crystal, space group, case, theory, remark, result, experiment
moganite (SiO2), C2/c, -, HSE06, -, theoretical band gap Eg 7.8 eV, "SiO2 (amorphous, fused silica): band gap 8.9 eV"
Na6GaNb3Si6O24, "P1, no. 1", -, r2SCAN, -, maximum zone-center phonon frequency without the nonanalytic correction 1130 cm-1; frequency of the most intense Raman mode in the 700–1400 cm⁻¹ range 1130 cm-1; differential Raman cross-section per unit volume of the most intense peak between 700 and 1400 cm⁻¹ 61.6 10⁻⁹ per cm and steradian; fraction of the full spectrum's integrated Raman intensity due to the strongest line from 700 to 1400 cm⁻¹ 13 %; total Raman scattering efficiency in the 700–1400 cm⁻¹ range (excluding LO modes) 209.1 10⁻⁹ per cm and steradian, -
KTaF6, P42/mcm, -, r2SCAN, -, net spin moment 0.0 μB per atom, -
CuMnVO4, "Cmcm, no. 63", -, r2SCAN, -, mean atomic volume 11 Å^3/atom, "volume 11.67 Å³/atom (293 K, diffraction)"
Co3Al2Si, P-3m1, (0001) surface, r2SCAN, -, surface energy γ 2.4 J m⁻², -
Er2CuGa, "P4/mmm, no. 123", -, r2SCAN, -, density ρ 9.31 g/cm^3; energy above the convex hull of competing phases 41 meV atom⁻¹; N(EF) 0.54 per eV per atom, -
Hg5O4Br2, "Ibam, no. 72", -, r2SCAN, -, net spin moment 0.0 μB per atom, -
Sr2SiS4, "P2_1, no. 4", -, r2SCAN+rVV10, -, net spin moment 0.0 μB per atom, -
K3In4Bi4, Immm, -, r2SCAN, -, "electrical resistivity due to phonon scattering at 300 K in the direction of highest conductivity, calculated with r²SCAN 67.37 micro-ohm cm", -
La5Os2O12, "C2/m, no. 12", -, r2SCAN, -, net spin moment 0.0 μB per atom, -
Chevrel-phase Mo3Te4, -, -, r2SCAN, -, heat of formation -0.3 eV/atom, -
HfTcB2, "Pnma, no. 62", -, anisotropic Eliashberg theory in PBEsol, -, Tc (aniso. Eliashberg) 0.6 K, -
Gd3AlS6, "Cmc2_1, no. 36", -, r2SCAN, -, "highest longitudinal piezoelectric charge constant 1.2 pC/N; maximum longitudinal piezoelectric stress coefficient 0.08 C/m2; highest e31,f of a substrate-clamped film 0.20 C/m2; hydrostatic charge constant (dh) 1.4 pC/N; minimum principal strain per unit electric field along the polar axis -0.95 pC/N; largest shear component of the piezoelectric tensor dij 2.8 pC/N", -
PtTeIBr, "P2_1/m, no. 11", -, HSE06, -, theoretical direct band gap 0.95 eV, -
Sc2GeI2, "R-3m, no. 166", -, r2SCAN+rVV10, -, heat of formation -1.3 eV/atom, -
rhodonite (MnSiO3), -, -, "HSE06, on the structure from r2SCAN+U, of the electrons alone, at long wavelengths", -, linear birefringence 0.014; optical index n 1.730, "size of the birefringence 0.013 (rhodonite, single crystal, at 589 nm), refractive index 1.73 (rhodonite, at 589 nm, single value for birefringent mineral)"
Os2TaAl(110) slab, "Fm-3m, no. 225", -, r2SCAN, -, electron work function 4.8 eV, -
Ba6ZrO8, Fm-3m, -, Boltzmann equation in r2SCAN, -, off-diagonal share of κ_lat at 300 K with the r2SCAN meta-GGA 21.29 %; highest-to-lowest directional ratio of lattice thermal conductivity κl at 300 K obtained by solving the BTE with r2SCAN force constants 1.00; smallest principal value of the lattice thermal conductivity tensor at 300 K from the Boltzmann transport equation with r²SCAN 1.80 W/(m·K); mean relative phonon linewidth at 300 K (r2SCAN) 6.3 %; direction-averaged lattice contribution to the thermal conductivity at 300 K from Boltzmann transport theory at the r2SCAN level 1.80 W/(m·K), -
Sr(N3)2, Fddd, -, r2SCAN, -, "κL along the highest-κ direction at 300 K (r2SCAN, BTE) 1.88 W/(m·K)", -
MnNi6Ge, "Fm-3m, no. 225", -, r2SCAN, -, density ρ 8.99 g/cm^3; energy above the convex hull of competing phases 26 meV atom⁻¹; cohesive energy Ec 4.56 eV/atom; N(EF) 0.53 per eV per atom, -
Sc2Se3, "Fddd, no. 70", -, r2SCAN+rVV10, -, net spin moment 0.0 μB per atom, -
CaThN2, R-3m, -, r2SCANh, -, heat of formation -1.6 eV/atom, -
Ca5Ge3, "I4/mcm, no. 140", -, r2SCAN, -, G 30 GPa; Young's modulus 73 GPa, -
WFeB(001) slab, "Pnma, no. 62", -, r2SCAN, -, electron work function 4.3 eV, -
Sr5In3, "I4/mcm, no. 140", -, r2SCAN, -, density ρ 4.08 g/cm^3; energy above the convex hull of competing phases 11 meV atom⁻¹; cohesive energy Ec 2.47 eV/atom; N(EF) 0.72 per eV per atom, -
Sc5P3, "P6_3/mcm, no. 193", -, r2SCAN+rVV10, -, heat of formation -1.3 eV/atom, -
AgHg2GaTe4, "I-42m, no. 121", -, G₀W₀@r2SCAN, -, "fast impact-ionisation onset E_onset (electrons, G0W0) 5.45 eV; theoretical Eg (G0W0, as used in the ionization rates) 0.50 eV; fast impact ionisation onset E_onset for holes (G₀W₀) 4.2 eV; electron lifetime τ(Ec + 15 eV) from G_0W_0 0.57 fs", -
Ni2Co(PO4)2, "P2_1, no. 4", -, "r2SCAN+U, with HSE06's ε∞", -, highest zone-centre phonon wavenumber with the longitudinal-optical (LO) correction 1159 cm-1, -
Ti3GeN, Cmcm, -, linear response in r2SCAN, -, λ 0.32, -
NaTlS3, "Cm, no. 8", -, r2SCAN+rVV10, -, net spin moment 0.0 μB per atom, -
SrHfGeO5, C2/c, -, PBE0, -, optical permittivity ε_opt 3.32; lowest optical phonon frequency at Γ 56 cm-1; highest zone-centre phonon wavenumber with the longitudinal-optical (LO) correction 875 cm-1, -
CrP2O7, "P2_1, no. 4", -, r2SCAN, the magnetic order is undecided, largest local moment 1.71 Bohr magnetons; saturation magnetic polarisation Js 0.19 T; energy by which FM order is favored over the best competing order 6 meV per magnetic atom, -